{"formula": "AgBiTeSe", "sg": "P63mc", "xc": "HSE", "calculated bandgap energy [eV]": 1.29}
{"formula": "K4HgNp3O12", "sg": "Im-3m", "xc": "r²SCAN", "energy above the hull (EAH) [meV per atom]": 7, "atomisation energy per atom [eV per atom]": 5.13, "calculated density [g/cm^3]": 6.71, "SOC-corrected formation energy [eV per atom]": -2.612}
{"formula": "V3Sb4", "sg": "C2/m", "xc": "r²SCAN", "K0 [GPa]": 79}
{"formula": "rutile-type NiF2", "xc": "r2SCAN+U shifted to the HSE06 gap", "refractive index perpendicular to the c axis at 589 nm": 1.56, "refractive index for 589 nm light polarised parallel to the c-axis": 1.58, "experiment": "refractive index 1.526 (tetragonal, at 589 nm, in the basal plane), refractive index 1.562 (at 589 nm, along c)"}
{"formula": "Ga2Al2Sn", "sg": "P4/mbm", "xc": "r²SCAN", "free-carrier plasma energy without interband screening [eV]": 9.28, "lowest unscreened intraband plasma energy over electric-field directions [eV]": 8.35, "lowest bulk plasmon energy [eV]": 14.29, "plasmonic figure of merit −ε′/ε″ at 633 nm": 2.8, "percentage of solar radiation absorbed by an opaque slab [%]": 9, "daylight transmittance of a 10 nm film [%]": 9}
{"formula": "CLYC (Cs2LiYCl6)", "xc": "HSE", "calculated smallest direct gap [eV]": 6.33, "calculated band gap with SOC [eV]": 6.29, "experiment": "band gap 7.5 eV (estimate from optical spectroscopy)"}
{"formula": "Y6As3PS2", "sg": "C2/m", "xc": "r²SCAN", "mean atoms-in-molecules (AIM) basin volume for Y [Å^3]": 15.4, "mean atoms-in-molecules (AIM) basin volume for As [Å^3]": 32.5, "mean atoms-in-molecules (AIM) basin volume for P [Å^3]": 31.2, "mean atoms-in-molecules (AIM) basin volume for S [Å^3]": 28.8}
{"formula": "CaPd2Ge2", "sg": "P4/nmm", "xc": "r²SCAN", "principal component of the electric field gradient at the calcium site [×10²¹ V/m²]": 0.74, "electric field gradient asymmetry η at the calcium nucleus": 0.00, "magnitude of the Ca quadrupole coupling constant [MHz]": 0.728, "highest Ca NQR frequency [MHz]": 0.156}
{"formula": "BaMgMnS3", "sg": "Cmcm", "xc": "r²SCAN", "electron effective mass mn* (density of states) [m_e]": 0.69, "CB effective density of states at 300 K [cm⁻³]": 1.4e+19, "energy of the next same-spin conduction band above the lowest conduction band [eV]": 0.41, "valence-band hole effective mass [m_e]": 2.8, "density-of-states mass md* for holes [m_e]": 6.7, "valence band effective density of states Nv at 300 K [cm⁻³]": 4.4e+20}
{"formula": "Ba2Zn5Si", "sg": "Cmcm", "xc": "r²SCAN", "avg. Bader charge (Ba) [e]": 1.17, "avg. Bader charge (Zn) [e]": -0.27, "avg. Bader charge (Si) [e]": -1.02}
{"formula": "NiRuP", "sg": "P4/nmm", "xc": "r²SCAN", "formation enthalpy [eV per atom]": -0.59}
{"formula": "Ca6MgCu2", "sg": "Immm", "xc": "r²SCAN", "Ca 3d partial density of states at the Fermi level per eV per Ca atom": 0.77, "Cu 3d partial density of states at the Fermi level per eV per Cu atom": 0.052}
{"formula": "La3Co7Zn2", "sg": "R-3m", "xc": "r²SCAN", "remark": "metallic, and in good metals electrons carry most of the heat", "B/G ratio": 3.87, "vl [km/s]": 3.87, "transverse acoustic velocity [km/s]": 1.70, "average sound velocity [km/s]": 1.92, "Debye temperature TD [K]": 224, "minimum lattice thermal conductivity [W/m-K]": 0.62}
{"formula": "La3Pt13B2", "sg": "P6/mmm", "xc": "r²SCAN", "L* value": 82, "colour parameter a*": 0.00, "CIELAB b*": 4, "chroma C*": 4}
{"formula": "YMn2O6", "sg": "P-31m", "xc": "r2SCAN+U", "dNN(Mn–O) [Å]": 1.88, "dNN(Y–O) [Å]": 2.28}
{"formula": "KTa(AsO4)2", "sg": "C2/m", "xc": "HSE", "calculated bandgap energy [eV]": 4.62}
{"formula": "MgGa8Al2", "sg": "Cmmm", "xc": "r²SCAN", "V/N [Å3/atom]": 18.3}
{"formula": "Ni4Pt3", "sg": "Immm", "xc": "r²SCAN", "ρλ product along the least favorable axis [×10⁻¹⁶ Ω m²]": 9.47, "spin polarization of the current [%]": 22}
{"formula": "CrRuGa", "sg": "I4mm", "xc": "r²SCAN", "reflectance at 450 nm [%]": 54, "reflectance at 550 nm [%]": 55, "reflectance at 633 nm [%]": 55, "reflectance at 650 nm [%]": 55}
{"formula": "RbPbRhCl6", "sg": "P312", "xc": "r2SCAN+rVV10", "mean energy of the filled rhodium 4d states measured from the valence band edge [eV]": -2.31, "Cl 3p orbital occupancy per atom": 5.4, "mean energy of the filled chlorine 3p states measured from the valence band edge [eV]": -2.68}
{"formula": "Ca3Fe2Zr2SiO12", "sg": "I41/acd", "xc": "r2SCAN+U", "shear modulus G [GPa]": 64.6, "modulus of elasticity in tension [GPa]": 166, "ν": 0.28, "calculated density [g/cm^3]": 4.19, "bulk modulus −V(∂P/∂V) [GPa]": 128, "universal anisotropy index (5G_V/GR + KV/KR − 6)": 0.13}
{"formula": "Y6Ge3S14", "sg": "P3", "xc": "r²SCAN", "electron effective mass mn* (density of states) [m_e]": 2.0, "CB effective density of states at 300 K [cm⁻³]": 6.8e+19, "E_CB2 − E_CB1 [eV]": 0.14, "valence-band hole effective mass [m_e]": 7.1, "density-of-states mass md* for holes [m_e]": 12, "valence band effective density of states Nv at 300 K [cm⁻³]": 1e+21}
{"formula": "Cs2PaBr5F", "sg": "I4mm", "xc": "r2SCAN+rVV10", "magnetization M [μB per atom]": 0.11}
{"formula": "LaSb2O6", "sg": "P-31m", "xc": "r²SCAN", "mean atoms-in-molecules (AIM) basin volume for La [Å^3]": 20.0, "mean atoms-in-molecules (AIM) basin volume for Sb [Å^3]": 10.6, "mean atoms-in-molecules (AIM) basin volume for O [Å^3]": 15.3}